Simulation summary

| Compound | Symmetry | experiment | Theory | Result |
|---|---|---|---|---|
| Na-Mg-Bi compound NaMgBi | F-43m, cubic | - | DFT-r2SCAN | ΔHf -0.5 eV atom⁻¹ |
| MnP2O7 | P21 | - | DFT-r2SCAN | ΔHf -2.2 eV atom⁻¹ |
| CaSi2B2O8 | Pnma | volume = 10.46 Å³/atom (diffraction) | DFT-r2SCAN | average volume per atom 10 Å3/atom |
| indium chromium sulfide InCr3S6 | R-3, rhombohedral | - | DFT-r2SCAN | ΔHf -1.0 eV atom⁻¹ |
| CoH2F4(HF2) | P-1 | - | r²SCAN+U | ΔHf -1.8 eV atom⁻¹ |
| MgAlCrO4 spinel | Imma, orthorhombic | - | r²SCAN+U | magnetic moment per atom 0.0 Bohr magnetons per atom |
| lithium strontium arsenide LiSrAs | P63/mmc, hexagonal | - | r²SCAN+rVV10 | mass per unit volume 4.00 g/cc; energy relative to the most stable decomposition products -68 meV per atom; E_coh per atom 3.42 eV atom⁻¹ |
| sodium copper iron fluoride Na2CuFeF6 | Fm-3m, cubic | - | r²SCAN+U | magnetic moment per atom 0.0 Bohr magnetons per atom |